First-principles data

According to r²SCAN, CsK (space group Pm-3m) (-1% biaxial strain in the (001) plane) has a density ρ of 1.453 g/cm^3, a mean distance to the closest neighbouring atom of 5.037 Å, a shortest center-to-vertex distance in the Cs coordination polyhedron of 5.037 Å, a maximum distance from Cs to its first-shell neighbors of 5.037 Å and an ε$_⊥$ (normal to the (001) plane) of 2.115 %.
At the MACE-MPA-0 (machine-learned potential) level, Ni$_2$Co$_3$Si$_{10}$ (space group C2/m) shows a Voigt–Reuss–Hill shear modulus of 67.95 GPa, a Hill Young's modulus E$_H$ of 182.2 GPa, a Hill-averaged Poisson ratio of 0.341, a polycrystalline longitudinal sound velocity of 7.608 km/s, a polycrystalline shear wave velocity of 3.740 km/s and a Debye temperature from elastic wave velocities of 530.3 K.
At the PBE level, NiMnP (space group P-62m) shows a lattice constant a of 5.859 Å, a lattice constant c of 3.459 Å, a density ρ of 7.007 g/cm^3, a mean distance to the closest neighbouring atom of 2.259 Å, a shortest center-to-vertex distance in the Mn coordination polyhedron of 2.335 Å and a maximum distance from Mn to its first-shell neighbors of 2.683 Å.
At the PBEsol level, Pb2ZrTiO6 (space group P4mm) shows a lattice constant a of 3.994 Å, a lattice constant c of 8.413 Å, a density ρ of 8.036 g/cm^3, a mean distance to the closest neighbouring atom of 2.066 Å, a shortest center-to-vertex distance in the Ti coordination polyhedron of 1.776 Å and a maximum distance from Ti to its first-shell neighbors of 1.776 Å.
According to PBEsol, SnSiO$_4$ (space group R-3m) (external pressure of 8 GPa) has a volume of 21.0 Å3/atom.
At the PBEsol level, CdInAlO4 (space group R3m) (-1% uniaxial strain along [0001]) shows a volume of 12.2 Å3/atom.
According to PBE, BaSrMn2O6 (space group P-6m2) (spins ferromagnetic) has a lattice constant a of 5.648 Å, a lattice constant c of 4.908 Å, a density ρ of 5.276 g/cm^3 and a mean distance to the closest neighbouring atom of 2.101 Å.
At the PBEsol level, orthorhombic platinum silicide (-1.5% (001) biaxial strain) shows a near-Fermi-level density of states (DOS, window half-width ≈ 0.2 eV) of 0.242 states/eV per atom, a strain energy per atom of 6.361 meV/atom and an average in-plane stress (tensile positive) of -4.481 GPa.
At the PBEsol level, Al$_2$YLaO$_6$ (space group Imm2) shows a volume of 10.5 Å3/atom.
At the PBE level, TiRuBi$_2$O$_6$ (space group Pmm2) shows a formation enthalpy of -1.45 eV per atom.
At the PBE level, VHI (space group P6$_3$/mmc) shows a formation enthalpy of 0.11 eV per atom.
At the PBE+D3 level, CdCu3S4 (space group P3m1) shows a computed band gap of 0.00 eV.
According to PBE, Ge$_5$Si$_3$ (space group P3m1) (+1% uniaxial deformation along [11-20]) has a volume of 22.6 Å3/atom.
According to r²SCAN, Mo$_3$Ti$_3$C$_2$N$_4$ (space group P3m1) (with the lattice vectors of Hf$_3$Mo$_3$C$_2$N$_4$) has a mean distance to the closest neighbouring atom of 2.199 Å and an average distance from the Ti site to its 6 nearest neighbors of 2.215 Å.
According to PET-OMat-S (machine-learned potential), Hg$_3$Sb (space group Pmmm) (remark: doubtful: it relaxed to a cell whose proportions differ from the given one's by over 8%) has a volume of 27.2 Å3/atom.
At the HSE06 level, HfWO$_4$ (space group Cmmm) (external pressure of 8 GPa) shows a computed band gap of 0.00 eV.
At the PBE level, SnIn$_3$ (space group Cmmm) shows a lowest zone-centre optic mode frequency (negative when imaginary) of 13.05 cm-1.
According to PBE, TiTa2NbC4 (space group P2/m) (remark: doubtful: it includes the strain energy of another functional's geometry) has a formation enthalpy of -0.78 eV per atom.
At the optB88-vdW level, calcite-type magnesium carbonate (+3% (0001) biaxial strain) shows a strain energy per atom of 14.29 meV/atom and an average in-plane stress (tensile positive) of 7.684 GPa.
According to PET-OMat-S (machine-learned potential), AlGaSb$_2$ (space group P-4m2) has a formation enthalpy of -0.14 eV per atom.
According to SevenNet-0+D3(BJ) (machine-learned potential), In$_8$P$_5$As$_3$ (space group Pm) has a volume of 26.4 Å3/atom.
According to PBE, antifluorite magnesium stannide (space group Fm-3m) has a volume of 26.5 Å3/atom. Measurements on it find a volume of 25.73 Å³/atom (diffraction).
At the PBE level, CsRbSr2Cl6 (space group Amm2) (+0.5% biaxial strain in the (001) plane) shows a strain energy per atom of -0.002 meV/atom and an average in-plane stress (tensile positive) of 0.135 GPa.
At the PBE level, Mn2P (space group P-62m) (spins ferromagnetic) shows a lattice constant a of 6.077 Å, a lattice constant c of 3.261 Å, a density ρ of 6.729 g/cm^3 and a mean distance to the closest neighbouring atom of 2.323 Å. As measured, Mn2P (P-62m) has a = 6.074, c = 3.454 Å (diffraction) and a density of 6.33 g/cm³.
At the vdW-DF-C09 level, CSi$_7$ (space group Amm2) shows a near-Fermi-level density of states (DOS, window half-width ≈ 0.2 eV) of 0.085 states/eV per atom.
At the RPBE level, Zn2SeTe (space group P3m1) shows a hole effective mass (harmonic mean over directions) of 0.207 m₀, a Voigt–Reuss–Hill shear modulus of 22.46 GPa, a Hill Young's modulus E$_H$ of 57.34 GPa, a second-order elastic constant C$_{11}$ of 74.30 GPa and a second-order elastic constant C$_{12}$ of 30.12 GPa.
At the PBEsol level, NiFeBP (space group Pm) shows a lattice constant a of 4.091 Å, a b-axis length of 3.219 Å, a lattice constant c of 5.742 Å, a density ρ of 6.873 g/cm^3, a mean distance to the closest neighbouring atom of 2.049 Å and a lattice angle β of the conventional cell of 92.70 deg.
According to MACE-MPA-0 (machine-learned potential), MgS$_2$ (space group C2/m) has a bulk modulus B of 64 GPa.
At the PBE level, β-silicon nitride (-0.75% (0001) biaxial strain) shows a volume of 10.5 Å3/atom. In experiments on unstrained Si3N4 (P63/m), the volume is 10.39 Å³/atom (150 K, diffraction).
According to PBE, cubic double perovskite GaSr$_2$SbO$_6$ has a hole effective mass (harmonic mean over directions) of 1.000 m₀.
At the SevenNet-0 (machine-learned potential) level, LiBGeO$_4$ (space group I-4) (-1.2% (001) biaxial strain) (remark: without LO-TO splitting) shows an ω$_{max}$(Γ) of 865 cm-1.
At the LDA level, a sheet of TiSnSe4 (+2.4% biaxial strain in its plane) shows a strain energy per atom of 10.99 meV/atom and a mean in-plane stress (σ$_{xx}$ + σ$_{yy}$)/2 (negative in compression) of 1.808 N/m.